First-principles data

Crystal & Space group & Case & Functional & Remark & Highest optical phonon frequency at Γ [cm^-1] & experiment \\
\hline
CaMg$_{2}$Pt$_{2}$ & I4/mmm & - & MACE-MPA-0 (machine-learned potential) & without LO-TO splitting & 303 & - \\
ScNaSe$_{2}$ & R3m & with the lattice vectors of ScAgSe$_{2}$ & DFT (PBEsol) & without LO-TO splitting & 325 & - \\
Sc$_{2}$HfO & P6$_{3}$/mmc & - & HSE06 hybrid DFT & without LO-TO splitting & 348 & - \\
BeMn$_{2}$O$_{8}$ & P$\bar{3}$m1 & - & HSE06+D3 & without LO-TO splitting & 1121 & - \\
SrGa$_{2}$O$_{4}$ & Pnma & with the lattice vectors of SrAl$_{2}$O$_{4}$ & DFT (PBEsol) & without LO-TO splitting & 677 & - \\
K6O2S & P-31m & at 1.5 GPa & PET-OMat-S (machine-learned potential) & without LO-TO splitting & 304 & - \\
Na$_{3}$PS$_{4}$ & Pmn2$_{1}$ & with the lattice vectors of Ag$_{3}$PS$_{4}$ & r2SCAN meta-GGA & without LO-TO splitting & 589 & unstrained Na3PS4 (P-421c): highest zone-centre phonon 570 cm⁻¹ (powder, 100 K, Raman) \\
CaMgLaAg & P4mm & - & PET-OMat-S (machine-learned potential) & without LO-TO splitting & 188 & - \\
Sr$_{2}$MgBi$_{2}$ & Cmc2$_{1}$ & - & r2SCAN meta-GGA & without LO-TO splitting & 234 & - \\
Rb$_{2}$Li$_{2}$GeO$_{4}$ & C2/m & with the lattice vectors of Rb$_{2}$Li$_{2}$PbO$_{4}$ & r2SCAN meta-GGA & without LO-TO splitting & 670 & - \\
Co2AlSi & Fm-3m & +1.6% biaxial strain in the (110) plane, other dimensions held & HSE06 hybrid DFT & without LO-TO splitting & 362 & - \\
InBNP & P3m1 & pressurized to 2.5 GPa & DFT (PBEsol) & without LO-TO splitting & 939 & - \\
Cs$_{2}$CaCd$_{2}$S$_{4}$ & C2/m & uniaxial strain ∥ [100]: -1.2% & r2SCAN meta-GGA & without LO-TO splitting & 298 & - \\
LaScP & I4/mmm & - & DFT (PBEsol) & without LO-TO splitting & 273 & - \\
Ti$_{6}$ZnSn & Pm$\bar{3}$ & - & DFT (PBEsol) & without LO-TO splitting & 322 & - \\
CaSb$_{2}$SnO$_{6}$ & R3 & sheared by +0.75% between the [1$\bar{1}$00] and [0001] axes & DFT (PBEsol) & without LO-TO splitting & 660 & - \\
Sc$_{6}$SiGeC$_{2}$ & Fm$\bar{3}$m & -0.8% equibiaxial strain in (001) & DFT (PBEsol) & without LO-TO splitting & 602 & - \\
Li$_{2}$Ga$_{2}$S$_{3}$Se & C2 & sheared by +4.5% between the [001] and [010] axes & r2SCAN meta-GGA & without LO-TO splitting & 377 & - \\
YAlO$_{3}$ & R$\bar{3}$c & +1.2% equibiaxial strain in (0001) & DFT (PBEsol) & without LO-TO splitting & 740 & - \\
CuNb$_{2}$S$_{5}$O & P1 & uniaxial strain ∥ [010]: +3% & DFT (PBEsol) & without LO-TO splitting & 658 & - \\
Cd$_{3}$HgSe$_{2}$STe & Cm & - & SG4 & without LO-TO splitting & 253 & - \\
Sc$_{2}$InAl$_{3}$N$_{6}$ & P$\bar{3}$m1 & - & GAM & without LO-TO splitting & 688 & - \\
Mn$_{2}$AlB$_{2}$ MAB phase & - & uniaxial strain ∥ [100]: -1% & r2SCAN meta-GGA & without LO-TO splitting & 929 & - \\
PtPd$_{2}$Au & P4/mmm & - & DFT (PBEsol) & without LO-TO splitting & 207 & - \\
SrGaN & P4/nmm & -3% [100] uniaxial strain, lateral dimensions fixed & DFT (PBEsol) & without LO-TO splitting & 679 & - \\
K$_{3}$Mg$_{2}$BiO$_{6}$ & C2/m & - & MACE-MPA-0 (machine-learned potential) & without LO-TO splitting & 529 & - \\
BeO & P42/mnm & - & DFT (PBEsol) & without LO-TO splitting & 967 & BeO (bromellite, P63mc): highest zone-centre phonon 1097 cm⁻¹ (Raman) \\
Sc$_{5}$Ir & C2/m & - & r2SCAN meta-GGA & without LO-TO splitting & 263 & - \\
Ba2MgAgAu4Zn4 & C2/m & - & DFT (PBEsol) & without LO-TO splitting & 232 & - \\
Ta$_{2}$TiCo$_{9}$ & P$\bar{3}$m1 & (0001) plane strained biaxially by +3%, remaining dimensions unchanged & EAM (force field) & without LO-TO splitting & 299 & - \\
AlB2-type ZrB$_{2}$ & - & - & HISS & without LO-TO splitting & 824 & - \\
Pt2Se3Te & P3m1 & +1% uniaxial strain along [1-100] & rVV10 & without LO-TO splitting & 199 & - \\